Calculated properties

Within SCAN, AuLi in R-3m (remark: doubtful: it includes the strain energy of another functional's geometry) is found to have a formation energy from the elements of -0.5 eV per atom.

Within PBE+D3(BJ), ordered InTe0.5Se0.25S0.25 in P3m1 is found to have a polycrystalline shear modulus in the Voigt-Reuss-Hill approximation of 13.56 GPa, a modulus of elasticity (Hill average) of 34.81 GPa, a c11 of 57.10 GPa, a c12 of 19.05 GPa, a c13 of 16.40 GPa and a c33 of 32.90 GPa.

Within HSEsol, O6Pb2SnTi in R3m is found to have a computed min. direct gap of 4.123 eV.

Within GGA-PBE, CuAu-type NiPt is found to have a density of electronic states g(E) within roughly 0.2 eV on either side of the Fermi level of 1.460 states/eV per atom, a mean Fermi speed of 3.155 10⁵ m/s, an electron spin polarization in an energy window around EF of -60.20 % and a maximum local spin moment of 0.803 μ_B. Experiment gives Ni0.5Pt0.5 (alloy, Fm-3m) an ordered moment of 0.28 μB (for Ni, magnetic diffuse neutron scattering).

Within GGA-PBE, half-Heusler TiRuSb in F-43m is found to have a density of electronic states g(E) within roughly 0.2 eV on either side of the Fermi level of 1.446 states/eV per atom and a mean Fermi speed of 2.318 10⁵ m/s.

Within HSE06, Pb3S2Se in P-3m1 (+0.8% (0001) biaxial strain) is found to have a computed min. direct gap of 0.492 eV.

Within GGA-PBE, ordered Al0.75Ga0.25Sb0.5As0.5 in Fmm2 (+1.6% (001) biaxial strain) is found to have an atomic volume of 27 Å^3/atom.

AlGaO3 in Pm-3m was studied in LDA, where its density of electronic states g(E) within roughly 0.2 eV on either side of the Fermi level equals 0.404 states/eV per atom, its polycrystalline shear modulus in the Voigt-Reuss-Hill approximation equals 76.18 GPa, its modulus of elasticity (Hill average) equals 201.5 GPa, its c11 equals 300.9 GPa, its c12 equals 133.6 GPa and its c44 equals 71.56 GPa.

Within LDA, N2TaTi in P4/mmm is found to have an atomic volume of 10 Å^3/atom.

Na2O in Fm-3m was studied in B3LYP, where its computed band gap equals 3.7 eV.

Within GGA-PBEsol, CsF4Lu in R-3m is found to have a conduction-band effective mass of 0.45 m₀.

Within r²SCAN, As2Ga2InSb in Imm2 (+2% (001) biaxial strain) is found to have a computed band gap of 0.0 eV.

Al2InP3 in P3m1 (uniaxial strain ∥ [1-100]: -1%) was studied in GGA-PBE, where its mean transverse normal strain equals 0.257 %.

orthorhombic NaTaO3 in Pnma (at 2 GPa) was studied in HSE06@PBE, where its computed band gap equals 4.6 eV. Experimentally, NaTaO3 (perovskite, Pnma) at ambient pressure has a band gap of 4.0 eV (powder, solid-state synthesis at 850 °C).

Ge3Ni3PdSi in Pm (uniaxial strain ∥ [100]: +3.6%) was studied in MACE-MPA-0 (machine-learned potential), where its E(ε) − E(0) equals 5.207 meV/atom and its longitudinal stress in uniaxial tension (+) or compression (−) equals 3.229 GPa.

Within GGA-PBE, ordered Ba0.5Sr0.5Sb2O6 in P2/m (-1.5% (001) biaxial strain) is found to have a cell parameter a of 5.293 Å, a b-axis lattice constant of 9.171 Å, a c lattice constant of 5.755 Å, a crystal density of 5.373 g/cm^3, a mean nearest-neighbour (NN) spacing of 2.081 Å and a minimum first-shell coordination distance d_min of Ba of 2.678 Å.